{"compound": "α-SnO", "space_group": "P4/nmm", "method": "PBE+D3(BJ)", "cell volume per atom [Å³ per atom]": 18, "observed": "volume = 17.46 Å³/atom (diffraction)"}
{"compound": "Ga2NAs", "space_group": "R3m", "method": "MACE-MPA-0 (machine-learned potential)", "cell volume per atom [Å³ per atom]": 17}